PET-OMat-S+D3(BJ) (machine-learned potential) run on MgO₃Sn₂ (P2₁/m), under uniaxial strain of -1.2% in the [010] direction finished: volume = 17.1 Å³ per atom
PET-MAD-S 1.6 (machine-learned potential) run on AsCd₃P (Cmme) finished: formation energy = 0.03 eV per atom
DFT (PBE) run on TaNbAsP (Pc) finished: shortest distance from Ta to its first shell of neighbours = 2.566 Å, longest distance from Ta to its first shell of neighbours = 2.611 Å
r2SCAN meta-GGA run on CdTe (P63/mmc) finished: density of states within about 0.2 eV of the Fermi level = 0.159 states/eV per atom, mean Fermi velocity = 4.469 10⁵ m/s
DFT-LDA run on SnSiO4 (P321), on the lattice of GeSiO4 finished: hole mass (harmonic mean over directions) = 0.756 m_e
TASK run on CdO₂Sn (P4mm), under an applied pressure of 4.5 GPa finished: hole mass (harmonic mean over directions) = 0.617 m_e
optB88-vdW run on titanium disulfide (P3̄m1), under uniaxial strain of +2.4% in the [11̄00] direction (remark: doubtful) finished: density of states within about 0.2 eV of the Fermi level = 0.125 states/eV per atom
DFT (PBE) run on Al₂CS (R3̄m), under uniaxial strain of -1% in the [11̄00] direction finished: volume = 12.1 Å³ per atom
DFT (PBEsol) run on hafnium silicon telluride, 2D sheet (remark: doubtful) finished: density of states within about 0.2 eV of the Fermi level = 0.315 states/eV per atom
PBE+D3(BJ) run on ordered MoS₁.₅Se₀.₅ (Pmm2) finished: volume = 17.9 Å³ per atom
r2SCAN meta-GGA run on CrF₅Li₂ (C2/c) finished: calculated gap between filled and empty bands at the mesh's k-points, which can be wider than the band gap (0 if under 0.1 eV) = 2.61 eV
PBE0@PBE run on ordered In₀.₅Ga₀.₂₅Al₀.₂₅P (P3m1) finished: calculated smallest direct gap = 2.091 eV
DFT (PBEsol) run on TiV3O8 (P2/m), -1.5% biaxial strain in the (001) plane finished: density of states within about 0.4 eV of the Fermi level = 0.441 states/eV per atom, spin polarisation near the Fermi level = 71.84 %, largest spin moment on one atom = 1.114 μB, energy relative to the unstrained cell = 4.448 meV/atom, mean in-plane stress, positive in tension = -4.583 GPa
r2SCAN meta-GGA run on bcc Fe (Im-3m) finished: elastic constant C12 = 154.7 GPa, elastic constant C44 = 99.90 GPa, largest spin moment on one atom = 2.692 μB [experiment: C12 146.5 GPa (α, single crystal, 293 K, ultrasonic), C44 116 GPa (α (ferrite), single crystal), ordered moment 2.18 μB (for Fe, net of 3d and 4s parts, neutron diffraction)]
r2SCAN meta-GGA run on W3MoO12 (P4) finished: formation energy = -2.24 eV per atom
DFT-LDA run on B20 manganese monosilicide (P2₁3), under uniaxial strain of +0.8% in the [111] direction finished: density of states within about 0.2 eV of the Fermi level = 0.664 states/eV per atom, spin polarisation near the Fermi level = -41.67 %, largest spin moment on one atom = 1.078 μB [experiment: unstrained MnSi (cubic B20, P213): ordered moment 0.4 μB (for Mn, 0 K)]